First-principles data

Crystal, Space group, System, measured, Method, Remark, Result
eta-AuSn4, "Ccce, No. 68", -, AuSn4 (Aea2): volume = 24.84 Å³/atom (diffraction), SevenNet-l3i5 (machine-learned potential), -, volume 26 Å³ per atom
ordered Sn0.25Ge0.75, "P-4m2, No. 115", "point defect Ge_{i}⁰, 32-atom supercell, Ge-rich conditions", -, r2SCAN, doubtful: it includes the strain energy of another functional's geometry, formation energy 3.5 eV
Ca3Ag3P2Bi, "P3, No. 143", "point defect Ge_{P} (next to 3 Ag and 6 Ca), substituted fraction x = 1/6", -, revPBE, doubtful: it includes the strain energy of another functional's geometry, substitution energy 1.2 eV
PtCu, C2/m, -, -, MEAM (force field), -, volume 14 Å³ per atom
Cd3SSeTe, "P3m1, No. 156", "point defect Se_{i}⁰, simulation box of 24 atoms", -, PBE, -, largest shift of a host atom 1.279 Å
Co3Pd, Pmm2, "In substituting for Pd, 1 in 8", -, LDA, -, lattice constant a 2.541 Å; lattice constant b 4.049 Å; lattice constant c 4.409 Å; mean distance from the doped site to its 12 nearest neighbours 2.578 Å; change in volume per atom 1.062 %
CdCl2, "R-3m, No. 166", "two-dimensional (2D) nanosheet, 2 monolayers", -, r2SCAN, -, electron affinity 4.0 eV
ordered Sn0.2Si0.3Ge0.5, "R3m, No. 160", "point defect C_{Ge} (site 4 of 5), 5% C substitution", -, PBE, -, calculated gap between filled and empty levels 0.000 eV
SnCN2H5I2Br, "Pm, No. 6", -, -, PBEsol+D3, doubtful: the cell and its end members may not have kept one structure, energy of mixing from SnCN2H5I3 and SnCN2H5Br3 in the Amm2 structure -3.438 meV/atom
(110)-oriented InP surface, -, slab thickness = 12.5 Å, bulk InP (F-43m): band gap = 1.35 eV (300 K), HSE06@PBE, -, calculated smallest direct gap 1.780 eV
LaRu2P2, I4/mmm, -, -, MACE-MPA-0 (machine-learned potential), -, volume 18 Å³ per atom
Sr3CrN3, P63/m, "(0001) surface, 7.9 Å film", -, PBE, doubtful, mean distance to the nearest neighbour 2.120 Å; distance between the film's outermost nuclei 5.159 Å; shortest distance between two atoms 1.726 Å
CrTaO4, Cmmm, "(010) surface, 6.6 Å film", -, PBEsol, "doubtful: differences from other cells or methods may come from unequal k-meshes, smearings or other settings", largest spin moment on one atom 2.266 μB
HfSiC2, "P3m1, No. 156", "point defect Nb_{Hf} (site 3 of 3), substituted fraction x = 1/12", -, SevenNet-l3i5 (machine-learned potential), -, substitution energy 0.3 eV
HfZrTiN3, P3m1, "neutral Hf vacancy, 24-atom cell, from the pure elements", -, PW91, doubtful: it includes the strain energy of another functional's geometry, formation energy 2.6 eV
(10-10)-oriented h-MgO surface, "P63/mmc, No. 194", slab thickness = 15.2 Å, MgO (Fm-3m): ionisation energy = 9.1 eV (UPS), rSCAN, -, ionization potential 5.6 eV